First-principles data

cadmium selenide (#186) by an optimally tuned hybrid (PBE-based) → optimally tuned α_SR 35.5 %, spread Ω of the Wannier function used in the optimal tuning 2.97 Å²
Cs3YF6 (#139) by rev-vdW-DF2 → volume 25.2 Å³/atom [measured: volume = 23.21 Å³/atom (diffraction)]
ThRu2P2 (#62) by HSE06+D3 → calculated direct band gap 0.74 eV, calculated density 10.60 g/cm3, energy above the lowest-energy combination of other phases -85 meV per atom
La7Ni3 (#186) by DFT (PBEsol) → electrical resistivity at 300 K 280.0 uOhm cm
Pt7Sb (#225) by the Boltzmann equation for a metal (r²SCAN, scaled by Ziman's formula, with PBEsol's spin-orbit correction) → ρ_ph(77 K) from Ziman's formula (r2SCAN, with any SOC correction) 15.50 uOhm cm
CuAu-ordered copper gallium sulfide by strained cells' stresses (r²SCAN) → longitudinal modulus used as AMSET input 138 GPa
LaPtCuSn2 (P21/m) by the Boltzmann equation for a metal (r²SCAN, scaled by Ziman's formula, with PBEsol's spin-orbit correction) → ρ_ph(77 K) from Ziman's formula (r2SCAN, with any SOC correction) 4.89 uOhm cm
SiTeS (#2), temperature: 600, bands: hse06, carriers: electrons, doping: 19 by r²SCAN's bands fitted to HSE06's (with spin-orbit coupling) → E_g used (HSE06+SOC) 2.47 eV
Al2Se2S (#44), (130) slab by r2SCAN meta-GGA → surface energy γ 0.45 J m-2
AgCd2InS4 (#31) by DD-r²SCANH with spin-orbit coupling → calculated band gap E_g 2.28 eV
Sc5SbSe5 (#8) by r2SCAN meta-GGA → magnetic moment 0.00 Bohr magnetons per atom
SrAs2O6 (P-31m) by DD-r²SCANH with spin-orbit coupling → offset of the lowest direct gap above the band gap computed with DD-r²SCANH 0.26 eV